Computed values

With HISS, we obtain for lanthanum zirconium oxide (Fd-3m, #227) (+1% (001) biaxial strain) a theoretical smallest direct gap of 6.409 eV.
Calculations on ordered ZnS0.25Se0.5Te0.25 (Pmm2, #25) (external pressure of 2 GPa) with mBJ yield a theoretical smallest direct gap of 2.390 eV.
Calculations on Ba3MgTa2S9 (P-3m1, #164) with hybrid DFT (HSE06) yield a theoretical smallest direct gap of 1.406 eV and a hole mass (harmonic mean over directions) of 0.550 m_e.
With SG4, we obtain for In5P3As2 (C2) a theoretical smallest direct gap of 0.254 eV. Measurements on In5P3As2 (alloy, F-43m) find a band gap of 0.93 eV (film, 4 K, photoluminescence).